## H2P2ZrO6 (P-3m1)
PBE+D3(BJ) results
unit-cell parameter a: 5.492 angstrom
length of lattice vector c: 5.369 angstrom
crystal density: 2.975 g/cm^3
average nearest-neighbor distance: 1.540 angstrom
avg. interlayer spacing: 5.369 angstrom
experiment: a = 5.418, c = 5.579 Å (diffraction)

## (100) InAl2Sb3 surface (I-4m2), 6.7 Å film
DFT-HSE06 results
ionization energy: 5.18 eV

## (100) BaFe2OS2 surface (Pmmn), 3.8 Å film
DFT-PBEsol results
electron affinity χ: 4.08 eV

## (110) AlSb surface (Cmcm), 16.7 Å film
DFT-PBEsol results
workfunction: 4.69 eV
experiment: AlSb (F-43m): work function = 4.86 eV (single crystal, (110) face, 300 K)

## SrTiNi2Sb2 (R3m), neutral Sr vacancy, 24-atom cell, from the pure elements
DFT-PBEsol results
E_form: 2.68 eV

## Al3Ga2AsSb4 (Cm)
DFT-r2SCAN results
m_h* (harmonic average over directions): 0.153 mₑ
E_mix (ref. Ga5AsSb4 and Al5AsSb4, both Cm): 6.548 meV/atom

## (11-20) Cd3SeTe2 surface (P3m1), 4.6 Å film
DFT-PBE results
surface energy γ: 0.16 J m⁻²

## GeSe, isolated sheet
HSEsol results
electron affinity χ: 3.19 eV

## HfZrGeSiO8 (Pm)
DFT-PBEsol results
average distance between Hf and its 6 nearest neighbours: 2.058 angstrom
average distance between Zr and its 6 nearest neighbours: 2.071 angstrom

## CoNiAl2 (P4/mmm)
DFT-PBEsol results
V/N: 11.5 Å3/atom

## CdCl2 (P-4m2), isolated sheet, 3 layers
r2SCAN+rVV10 results
average electron effective mass: 0.42 mₑ

## (11-20) AlN surface, 4.7 Å film
DFT-PBE results
ionization energy: 5.36 eV
experiment: AlN (P63mc): ionisation energy = 9.5 eV (air-exposed epitaxial film, unchanged after sputter and anneal, synchrotron ARUPS)